Simulation summary

Calculations on In₃GaAl₃Sb₇ in R3m with DFT (PBEsol) yield an average volume per atom of 31.5 Å^3/atom.
Calculations on LuAlHfO5 in Amm2 (at 2 GPa) with optB88-vdW yield a theoretical min. direct gap of 3.631 eV.
With MACE-MPA-0 (machine-learned potential), we obtain for CuMnSb in I-4m2 (+0.75% biaxial strain in the (110) plane) an average volume per atom of 19.2 Å^3/atom.
With GW (G0W0@PBE), we obtain for half-Heusler HfNiSi a theoretical band gap of 1.27 eV.
Calculations on cubic strontium fluoride (-1% biaxial strain in the (110) plane) with DFT (PBEsol) yield a theoretical band gap of 6.87 eV.
Calculations on half-Heusler TiNiSi with DFT (PBE) yield an electron effective mass m* of 0.91 m_0.
With DFT (PBEsol), we obtain for Cu₃Co₂Ni in P-3m1 a mass per unit volume of 9.347 g/cm3, an average nearest-neighbor distance of 2.397 Å, a length of lattice vector a of 3.947 Å, a lattice parameter c of 4.835 Å and a mean bond length between the Cu site and its 8 nearest neighbours of 2.418 Å.
With MACE-MPA-0 (machine-learned potential), we obtain for InGa₄AlP₆ in P3m1 (remark: without LO-TO splitting) a highest phonon wavenumber at q = 0 (without LO–TO splitting) of 419 cm-1.
Calculations on InAl₃As₄ in R3m (+0.8% biaxial strain in the (0001) plane) with DFT (PBE) yield an electron effective mass m* of 0.06 m_0.
With DFT-LDA, we obtain for Mo₂SeTe₃ in P3m1 (remark: doubtful: it includes the strain energy of another functional's geometry) a formation energy from the elements of -0.34 eV per atom.
With DFT (PBEsol), we obtain for an isolated sheet of HfVSe₂Te₂ (remark: doubtful) a vacuum work function of 5.08 eV.
Calculations on CdSnMgO₃ in Pmm2 (at 12 GPa) with HSEsol yield a theoretical band gap of 0.79 eV.
Calculations on Co (cobalt) in I4/mmm with DFT (PBEsol) yield an average volume per atom of 10.6 Å^3/atom. Experiment gives Co (Fm-3m) a volume of 11.13 Å³/atom (291 K, diffraction).
Calculations on YSc₃Ga₂N₆ in P3m1 with r2SCAN meta-GGA yield a theoretical band gap of 0.68 eV.
Calculations on HfPd₂Te₄Se₂ in P3m1 with PBE+D3(BJ) yield an electronic density of states near the Fermi level (within about 0.2 eV) of 0.483 states/eV per atom.
Calculations on InAs (indium(III) arsenide) (-0.8% biaxial strain in the (001) plane) with PET-OMAD-S+D3(BJ) (machine-learned potential) yield an average volume per atom of 27.2 Å^3/atom. Experiment gives unstrained InAs (F-43m) a volume of 27.79 Å³/atom (diffraction).